We ran HSE06@PBE on the CdSnO3(100) surface (space group C2/m) (d_slab = 11.6 Å) and found that its theoretical VBM–CBM gap is 2.1 eV. As measured, bulk CdSnO3 (perovskite) has a band gap of 3.0 eV.
When a neutral Zr antisite on the Ni site (Zr_{Ni}) (next to 1 Hf, 4 Sn and 3 Zr) in HfZrNi2Sn2 (space group R3m) (24-atom supercell) is calculated with PBE0 (remark: doubtful: the moment doesn't fit the electron count, so bands are partly filled on this k-mesh), the theoretical HOMO-LUMO energy gap ΔEHL is 0.000 eV, the net spin magnetisation per cell is 0.750 μB and the largest atomic spin magnetic moment is 0.271 μB.
We ran WC on C incorporated on the N sublattice (C_{N}) (site 2 of 3) in GaAl5N6 (space group P31m) (16.7% C doping) and found that its net spin magnetisation per cell is 0.999 μB and its largest atomic spin magnetic moment is 0.306 μB.
When Y2ScInN4 (space group R3m) is calculated with PET-MAD-S 1.6 (machine-learned potential), the minimum optical phonon frequency ω_min at the Γ point (imaginary modes negative) is 94.58 cm⁻¹.
When Au3CuSn4 (space group C2/m) is calculated with GGA-PBE, the density of states within about 0.2 eV of the Fermi energy is 0.345 states/eV per atom.
We ran PET-OMat-S (machine-learned potential) on NbRh (space group P4/mmm) and found that its heat of formation is -0.4 eV atom⁻¹.
We ran HSE on the (001) surface of rock-salt CdS (space group Fm-3m) (13.6 Å film) and found that its conduction band minimum below the vacuum level is 4.6 eV. In experiments on CdS (P63mc), the electron affinity is 4.8 eV (single crystal, photoemission).
We ran GGA-PBEsol on a free-standing 2D crystal of Al5GaSe3S3 (remark: doubtful) and found that its conduction band minimum below the vacuum level is 3.7 eV.
When ZrNb3C2N2 (space group P3m1) is calculated with GGA-PBEsol, the bulk modulus is 304 GPa.
When Sb incorporated on the S sublattice (Sb_{S}) (next to 4 Zn) in HgZn3S2Se2 (space group Amm2) (12.5% Sb doping) is calculated with PBE+D3 (remark: doubtful: a missing or small moment may come from starting with too little spin, or none), the net spin magnetisation per cell is 0.158 μB and the largest atomic spin magnetic moment is 0.023 μB.
We ran r²SCAN on the (111) surface of Cu (space group Fm-3m) (10.3 Å film) and found that its electron work function is 4.8 eV. Experiment gives it a work function of 4.94 eV (fcc, single crystal, (111) face, photoemission).
When a free-standing 2D crystal of Ge4SSeTe2 (space group Pm) (1L) is calculated with rev-vdW-DF2, the heat of formation is -0.1 eV atom⁻¹.